Computed values

Task: estimate the RPBE result for K2Cd(CN)4 in Fd-3m.
Answer: average volume per atom 27.2 Å3/atom
In experiments on K2Cd(CN)4 (Fd-3m), the volume is 24.06 Å³/atom (diffraction).

Q: What does OFR2 give for C15 TaV$_2$ in Fd$\bar{3}$m, #227?
A: The total magnetic moment per atom is 0.00 Bohr magnetons per atom.